Calculated properties

crystal; symmetry; case; experimental value; theory; WF [eV]
Ta; Im-3m; (110) surface, 9.3 Å film; work function = 4.8 eV (bcc, (110) face); PBEsol; 4.91